cesium tetrabromogallate in Pnma, no. 62, (100) surface plane, t_film = 6.1 Å
functional: HSE12
computed smallest valence-to-conduction band gap at the same k-point: 5.582 eV

Bi2SO6 in C2/c, no. 15, (001) surface plane, t_film = 3.9 Å
functional: GGA-PBEsol
computed smallest valence-to-conduction band gap at the same k-point: 3.619 eV

ordered Sn0.75Ge0.25SSe in Pm, no. 6, freestanding sheet, layer count 2
functional: HSE06+D3
computed smallest valence-to-conduction band gap at the same k-point: 1.321 eV

Ca2SnS4 in Pbam, no. 55, (100) surface plane, t_film = 7.0 Å
functional: HSE
computed smallest valence-to-conduction band gap at the same k-point: 2.042 eV

Hg3S2Se in Cc, no. 9, (010) surface plane, t_film = 12.7 Å
functional: HISS
computed smallest valence-to-conduction band gap at the same k-point: 1.415 eV

MgPb2Sn2Se5 in Imm2, no. 44
functional: GGA-PBEsol
remark: doubtful: the gap is so narrow that the bands may be crossed or inverted
computed smallest valence-to-conduction band gap at the same k-point: 0.334 eV

CsTiO6I in P312, no. 149, (11-20) surface plane, t_film = 7.8 Å
functional: HSE
computed smallest valence-to-conduction band gap at the same k-point: 3.846 eV

AlPS4 in C2/m, sheet, 1 layer
functional: r2SCAN+D4
computed smallest valence-to-conduction band gap at the same k-point: 2.778 eV

β-silver gallium oxide, (010) surface plane, t_film = 7.1 Å
functional: HSE
computed smallest valence-to-conduction band gap at the same k-point: 2.296 eV
experiment: bulk AgGaO2 (β, cristobalite structure, Pna21): band gap = 2.18 eV

CsSnBi in P6_3mc, no. 186, (11-20) surface plane, t_film = 9.2 Å
functional: GGA-PBEsol
computed smallest valence-to-conduction band gap at the same k-point: 0.514 eV

InBN2 in I-42d, no. 122
functional: HSEsol
computed smallest valence-to-conduction band gap at the same k-point: 3.095 eV

TiRhAs in F-43m, no. 216, (110) surface plane, t_film = 4.1 Å
functional: N12-SX
computed smallest valence-to-conduction band gap at the same k-point: 1.095 eV

ordered Mg0.2Cd0.8S0.4Te0.6 in R3m, no. 160, (11-20) surface plane, t_film = 8.8 Å
functional: HSE
computed smallest valence-to-conduction band gap at the same k-point: 2.341 eV

Cd3Zn2S2Te3 in R3m
functional: r²SCAN
computed smallest valence-to-conduction band gap at the same k-point: 0.371 eV

BeZnSe2, (010) film, about 8 Å thick ({110} on the underlying cubic axes), with Te for the outermost Se
functional: HSE12s
computed smallest valence-to-conduction band gap at the same k-point: 2.029 eV

hafnium disulfide in Fd-3m, no. 227, (001) surface plane, t_film = 12.8 Å
functional: LDA
computed smallest valence-to-conduction band gap at the same k-point: 0.576 eV

VPO5 in P4/nmm
functional: HISS
computed smallest valence-to-conduction band gap at the same k-point: 4.198 eV
directional harmonic mean hole mass ⟨1/mh*⟩⁻¹: 1.869 m_e

BeZnS2 in Cm, no. 8
functional: HSE
computed smallest valence-to-conduction band gap at the same k-point: 4.442 eV

Tl3SeF in P2_1/m, no. 11, (010) surface plane, t_film = 6.3 Å
functional: GGA-PBEsol
computed smallest valence-to-conduction band gap at the same k-point: 1.016 eV

SrSbS2I in P21/m, (010) surface, 10.5 Å film
functional: HSE
computed smallest valence-to-conduction band gap at the same k-point: 2.766 eV

Sb3AsSe6 in P2_1/m, no. 11
functional: HISS
computed smallest valence-to-conduction band gap at the same k-point: 0.699 eV
directional harmonic mean hole mass ⟨1/mh*⟩⁻¹: 0.372 m_e

KTlCl4 in I4_1/a, no. 88, (001) surface plane, t_film = 11.3 Å
functional: WC
computed smallest valence-to-conduction band gap at the same k-point: 2.214 eV

YInSnBr6 in P312, no. 149, (11-20) surface plane, t_film = 14.8 Å
functional: HSE
computed smallest valence-to-conduction band gap at the same k-point: 3.513 eV

RaMg2S3 in Immm, no. 71, (010) surface plane, t_film = 10.4 Å
functional: HLE16
computed smallest valence-to-conduction band gap at the same k-point: 3.466 eV

zinc-blende ZnPo, (110) surface plane, t_film = 11.1 Å
functional: HSE
computed smallest valence-to-conduction band gap at the same k-point: 1.354 eV

Cs2SnBr4I2 in I4/mmm, (100) surface, 15.9 Å film
functional: r²SCAN
computed smallest valence-to-conduction band gap at the same k-point: 1.343 eV
experiment: Cs2SnBr4I2 (alloy, Fm-3m): optical gap = 1.63 eV (film, UV-vis-NIR absorption edge)

CaBi2O4 in C2/m, (010) surface, 8.8 Å film
functional: HSE
computed smallest valence-to-conduction band gap at the same k-point: 3.247 eV

ordered In0.8Al0.2P0.2As0.8 in I-4m2, no. 119, (100) surface plane, t_film = 6.3 Å
functional: HSE
computed smallest valence-to-conduction band gap at the same k-point: 1.421 eV

Ga2PBi in I-42d, no. 122, (110) surface plane, t_film = 6.2 Å
functional: r²SCAN
remark: doubtful: the gap is so narrow that the bands may be crossed or inverted
computed smallest valence-to-conduction band gap at the same k-point: 0.397 eV

Ag2BiSbSe4 in Imma, no. 74, (110) surface plane, t_film = 14.3 Å
functional: HSE12s
computed smallest valence-to-conduction band gap at the same k-point: 1.226 eV

InGa2AsSb2 in Cm, (010) surface, 4.3 Å film
functional: HSE
computed smallest valence-to-conduction band gap at the same k-point: 1.988 eV

MgCd4Se2Te3 in Cm, (010) surface, 6.7 Å film
functional: HSE
computed smallest valence-to-conduction band gap at the same k-point: 2.439 eV